DFT results

[r2SCAN] Pd5Au (P4/mmm): calculated density = 13.11 g/cc, average nearest-neighbor distance ⟨d_NN⟩ = 2.762 Å, a-axis length = 2.807 Å, lattice parameter c = 11.73 Å, ⟨d⟩ from the Au site to its 12 NNs = 2.834 Å
[MACE-MPA-0 (machine-learned potential)] Zr2MnIr2NiAl2 (P-4m2): ΔH_f = -0.67 eV/atom
[r2SCAN+D3(BJ)] C10H6Tl2F4N4 (C2/m): ΔH_f = -0.12 eV/atom
[r2SCAN+D3(BJ)] C18H10Cl2O2S2 (P-1), uniaxial [100] strain of -2.4%: volume per atom = 10.8 A^3/atom [lab value: unstrained C18H10Cl2O2S2 (P-1): volume 11.20 Å³/atom (130 K, diffraction)]
[PBEsol] KNaZn3O4 (Cm), +2.25% (001) biaxial strain: m_e* = 0.25 m0
[r2SCAN] B6As (R-3m): volume per atom = 9.2 A^3/atom
[HSE06] Ba5SnS6 (C2/m): calculated bandgap energy = 2.60 eV
[mBEEF] C8H24N6NiO4 (P-1) (remark: doubtful: it includes the strain energy of another functional's geometry): ΔH_f = -0.26 eV/atom
[rigid-ion Morse (force field)] tetragonal SrTiO3 (remark: doubtful): volume per atom = 12.1 A^3/atom [lab value: volume 11.84 Å³/atom (diffraction)]
[TPSS] TaFe4Cd (F-43m): density of electronic states g(E) within roughly 0.2 eV on either side of the Fermi level = 0.690 states/eV per atom, spin polarization near E_F = 12.11 %, maximum spin magnetic moment on a single atom = 1.880 μB
[LDA] AgGaS2 (R3m): m_h* (harmonic average over directions) = 0.575 m0
[PBEsol] In2Al3N5 (C2/m), +2% (001) biaxial strain: m_h* (harmonic average over directions) = 0.587 m0, energy difference ΔE with respect to the unstrained lattice = 9.357 meV per atom, direction-averaged in-plane stress σ_ip (positive for tension) = 7.286 GPa
[PET-OMAD-S (machine-learned potential)] BaAl2HfO6 (P21/c), at 2.5 GPa: volume per atom = 13.2 A^3/atom
[HSE06] CsY2TlTe4 (P-6m2), -1.2% (0001) biaxial strain: calculated bandgap energy = 1.68 eV
[optB86b-vdW] SnZnSe2 (I-42d): calculated minimum direct band gap = 0.918 eV
[PBEsol] La3Y3P2As4 (C2), +3% uniaxial strain along [010]: density of electronic states g(E) within roughly 0.4 eV on either side of the Fermi level = 0.167 states/eV per atom, energy difference ΔE with respect to the unstrained lattice = 7.137 meV per atom, uniaxial stress (tension positive) = 3.021 GPa
[PBEsol] Hf2Ni4ZnGa (P-3m1), uniaxial [1-100] strain of +0.8%: volume per atom = 13.9 A^3/atom
[PBEsol] double perovskite Ba2ZnMoO6: m_e* = 1.42 m0
[PBEsol] RbRaF6 (P-3): E − E(Pm-3 ordering) = -85.40 meV per atom
[rVV10] NaCl-type ThN: density of electronic states g(E) within roughly 0.2 eV on either side of the Fermi level = 0.505 states/eV per atom, average electron speed at the Fermi level = 6.924 10⁵ m/s, Voigt–Reuss–Hill shear modulus = 86.67 GPa, Hill-averaged Young's modulus = 222.7 GPa, elastic stiffness constant C11 = 317.0 GPa, elastic stiffness constant C12 = 100.5 GPa
[SevenNet-0 (machine-learned potential)] MnCo4Al5 (P4/mmm): B_0 = 182 GPa
[PET-OMat-S (machine-learned potential)] Pt5PdCo6 (Immm), +0.8% (001) biaxial strain: volume per atom = 13.5 A^3/atom
[vdW-DF2] MgCdPd4Ga2 (P4/mmm): ΔH_f = -0.47 eV/atom
[PBEsol] Ba4TiRuO8 (Cmmm), -1.5% [010] uniaxial strain, lateral dimensions fixed: density of electronic states g(E) within roughly 0.4 eV on either side of the Fermi level = 0.265 states/eV per atom, spin polarization near E_F = -89.14 %, maximum spin magnetic moment on a single atom = 1.305 μB, energy difference ΔE with respect to the unstrained lattice = 2.366 meV per atom, uniaxial stress (tension positive) = -3.171 GPa
[MACE-MPA-0 (machine-learned potential)] VGaO3 (P63/mmc): elastic stiffness constant C44 = 88.78 GPa, Poisson's ratio (Voigt–Reuss–Hill average) = 0.325, aggregate compressional wave velocity V_P = 7.213 km/s, isotropic aggregate V_S = 3.673 km/s, elastic Debye temperature θ_D = 555.6 K
[r2SCANh] Ca4MgCdP2As2 (Cm), under biaxial strain of +1% in the (001) plane, other dimensions fixed: calculated bandgap energy = 2.16 eV
[MS2] GaVO4 (I41/amd): calculated minimum direct band gap = 3.389 eV
[r2SCAN] CrRu2MgZn (Pmmn): longest Cr–neighbour distance in the first coordination sphere = 3.112 Å
[HSE03] Mg2RhAl3 (R-3m), at 15 GPa: density of electronic states g(E) within roughly 0.2 eV on either side of the Fermi level = 0.263 states/eV per atom
[TM] Sr2IrGe (R3m): volume per atom = 32.1 A^3/atom
[PBEsol] ZrTi6Sn4 (R-3m), -2% (0001) biaxial strain: volume per atom = 18.1 A^3/atom
[PBEsol] Ag3TaS3Te (R3m): ΔH_f = -0.42 eV/atom